DFT results

| crystal | space group | case | functional | remark | result | experimental value |
|---|---|---|---|---|---|---|
| L12 Rh3Ta | - | - | PET-MAD-S 1.6 (machine-learned potential) | - | K0 240 GPa | - |
| SnSi5C6 | No. 156 | - | PET-OMat-S (machine-learned potential) | - | formation enthalpy 0.01 eV/atom | - |
| AlRu2Nb | No. 123 | - | DFT (LDA) | - | lowest q = 0 optical phonon frequency ν_opt (minus sign if imaginary) 159.4 cm⁻¹ | - |
| CuInTe2 | I-42d | +1.5% biaxial strain in the (100) plane | DFT-PBEsol | - | unit-cell parameter c 12.58 Å; crystal density 6.013 g/cm3; nearest-neighbor distance averaged over all atoms 2.631 Å; shortest In–neighbor distance in the first coordination shell 2.827 Å; longest center-to-vertex distance in the In coordination polyhedron 2.827 Å; strain perpendicular to the (100) plane -1.859 % | unstrained CuInTe2 (chalcopyrite, I-42d): a = 6.205, c = 12.363 Å, density = 6.1 g/cm³ |
| GeS | - | sheet, +1.5% biaxial strain in its plane | MACE-MPA-0 (machine-learned potential) | without LO-TO splitting | ω_max(Γ) 306 cm⁻¹ | - |
| Cd2SeTe | R3m | - | DFT-PBEsol | - | K0 46 GPa | - |
| NiAs-type chromium arsenide | - | - | LDA (VWN) | - | net spin moment 1.06 μB per atom | CrAs (zincblende, F-43m): saturation moment per atom = 1.5 μB (film, 300 K, epitaxial on GaAs(001), field in plane, SQUID magnetometry) |
| GaInS2 | - | freestanding sheet, both in-plane lattice constants changed by +2% | DFT-PBE | without LO-TO splitting | ω_max(Γ) 305 cm⁻¹ | - |
| Sn2Ba3 | No. 96 | under uniaxial strain of -1.5% in the [001] direction | mBJ | doubtful: the k-points may have missed a band edge, or a crossing of bands | electron band mass 1.05 mₑ | - |
| Ba2Pd4PBi3 | P4mm | - | SCAN | - | density of states N(E) averaged over approximately EF ± 0.2 eV 0.516 states/eV per atom | - |
| GeTa4C4Sn | No. 156 | - | DFT-PBEsol | - | formation enthalpy 0.19 eV/atom | - |
| TaNO | No. 12 | (001) in-plane biaxial strain of +1.6% | DFT (r2SCAN) | - | longest center-to-vertex distance in the O coordination polyhedron 2.004 Å; strain perpendicular to the (001) plane -0.875 % | - |
| SnMn3C | No. 221 | (001) in-plane biaxial strain of -2% | PET-OMat-S (machine-learned potential) | - | mean atomic volume 11.5 A^3/atom | - |
| NbGa2 | P6/mmm | - | DFT (r2SCAN) | - | density of states N(E) averaged over approximately EF ± 0.2 eV 0.496 states/eV per atom; average electron speed at the Fermi level 4.638 10⁵ m/s | - |
| ZrBi2PbO6 | No. 155 | - | hybrid DFT (HSE06) | - | theoretical lowest direct bandgap 1.822 eV | - |
| HgCd5S3Te3 | No. 156 | (11-20) in-plane biaxial strain of -1% | DFT (r2SCAN) | - | mean atomic volume 30.0 A^3/atom | - |
| MoSiC2 | No. 186 | - | WC | - | density of states N(E) averaged over approximately EF ± 0.2 eV 0.446 states/eV per atom | - |
| YCs3Br6 | No. 225 | - | MS2 | - | electron band mass 0.43 mₑ | - |
| GeSb2Se2Te2 | I-4m2 | - | AM05 | - | formation enthalpy -0.06 eV/atom | - |
| NiFe | No. 221 | - | EAM (force field) | - | mean atomic volume 11.6 A^3/atom | NiFe (P4/mmm): volume = 11.49 Å³/atom (diffraction) |
| Co6NbTa | No. 123 | - | DFT-PBEsol | - | lowest q = 0 optical phonon frequency ν_opt (minus sign if imaginary) 140.5 cm⁻¹ | - |
| HgZnCd4Te6 | No. 6 | uniaxially strained by +2.25% along [010], zero transverse strain | HSE06@PBE | - | theoretical band-gap energy 1.02 eV | - |
| PtTlCsCl3Br3 | No. 160 | - | DFT-PBE | - | formation enthalpy -0.99 eV/atom | - |
| AlFe2Mo | No. 139 | - | EAM (force field) | doubtful | K0 147 GPa | - |
| titanium monosilicide | No. 65 | - | WC | without LO-TO splitting | ω_max(Γ) 364 cm⁻¹ | - |
| cadmium sulfide | No. 186 | constrained to the CdSe lattice | DFT-PBEsol | - | electron band mass 0.10 mₑ | unstrained CdS (P63mc): electron mass = 0.2 m_e (0 K) |
| Mg6SeTe5 | No. 65 | (001) in-plane biaxial strain of +2.4%, no out-of-plane cell relaxation | MACE-MPA-0 (machine-learned potential) | - | lowest q = 0 optical phonon frequency ν_opt (minus sign if imaginary) -110.4 cm⁻¹ | - |
| ZnSiN2 | P3m1 | - | DFT (LDA) | - | mh* (harmonic average over directions) 0.734 mₑ | - |
| NaTl-type lithium aluminide | - | - | DFT-PBEsol | - | length of lattice vector a 6.340 Å; crystal density 1.768 g/cm3; nearest-neighbor distance averaged over all atoms 2.745 Å | a = 6.369 Å (300 K), density = 1.725 g/cm³ (δ, cubic) |
| antiperovskite GaCr3N | No. 221 | (001) in-plane biaxial strain of +2% | DFT (LDA) | - | density of states N(E) averaged over approximately EF ± 0.2 eV 1.048 states/eV per atom | - |
| Co2NiAgAl4 | Pmmm | -0.5% uniaxial strain along [100] | DFT-PBEsol | - | theoretical band-gap energy 0.00 eV | - |
| In2Sc2YN5 | No. 8 | (001) in-plane biaxial strain of +2% | r2SCAN+rVV10 | - | theoretical lowest direct bandgap 1.720 eV | - |